compound; space group; method; remark; mean electron effective mass [electron masses]; experiment
TiHfN2O; I4mm, #107; GGA-PBEsol; doubtful; 0.30; -
LiYPdSn; F-43m; BEEF-vdW; doubtful: the gap is so narrow that the bands may be inverted; 0.64; -
CuAu-ordered CuInS2; P-4m2; r²SCAN; -; 0.08; CuInS2 (I-42d): electron mass = 0.16 m_e
Sc2S2Se; Immm, #71; GGA-PBEsol; -; 0.42; -
GaRhS; Pmn2_1, #31; r²SCAN; doubtful; 0.71; -
I4Br3F; Imm2; rVV10; -; 0.45; -
GeSi4C5; P3m1, #156; GFN1-xTB (tight binding); -; 0.70; -
Zn3SnSe3Te; P3m1, #156; DFT-LDA; doubtful: the gap is so narrow that the bands may be inverted; 0.68; -
Ba4H4At3Br; I4mm, #107; GGA-PBEsol; -; 0.49; -
LuSi2NbO8; I-4m2, #119; r²SCAN; doubtful; 2.33; -
ZrGe2O6; P-31m, #162; GGA-PBEsol; doubtful; 0.82; -
ZnMg3Se4; P-43m, #215; rMGGAC; -; 0.24; -
CuAgAl2C2O2Cl8; P1; DFT-LDA; doubtful; 3.57; -
AuBa2P; Fm-3m, #225; PBEsol+D3; -; 0.12; -
MgAgInTe3; Cm; HSE03; -; 0.13; -
InScTeS5; P1, #1; HSE; -; 1.36; -